DFT results

BLYP run on NaCl-type ScS, +1.5% biaxial strain in the (110) plane finished: volume per atom = 19.1 Å3/atom [lab value: unstrained ScS (Fm-3m): volume 17.23 Å³/atom (diffraction)]
PW91 run on spinel ZnCr2S4 in Fd-3m finished: largest on-site spin moment = 2.909 μ_B
PBE run on SnTiPbSrO6 in R3m, No. 160, +1.5% uniaxial strain along [0001], other dimensions held finished: strain energy per atom = 1.824 meV atom⁻¹, uniaxial stress (tension positive) = 3.319 GPa
PBE run on FeZrBa2O6 in Fm-3m, No. 225 (remark: doubtful) finished: density of states within about 0.2 eV of the Fermi energy = 0.403 states/eV per atom, spin polarisation near the Fermi level = -99.34 %
r²SCAN run on GaBe3 in P-6m2, No. 187 finished: volume per atom = 11.1 Å3/atom
LDA run on NiFeS4 in P2/m, No. 10, +0.5% uniaxial strain along [100] finished: lattice constant a = 4.467 Å, lattice constant b = 3.381 Å, unit-cell parameter c = 5.358 Å, D_calc = 4.983 g cm⁻³, average nearest-neighbour interatomic distance = 2.185 Å, d_min(S–first shell) = 2.113 Å
LDA run on InAuSb2 in P-4m2 finished: volume per atom = 31.0 Å3/atom
HSE06 run on SnSi7 in P-43m, No. 215 finished: calculated band gap = 0.74 eV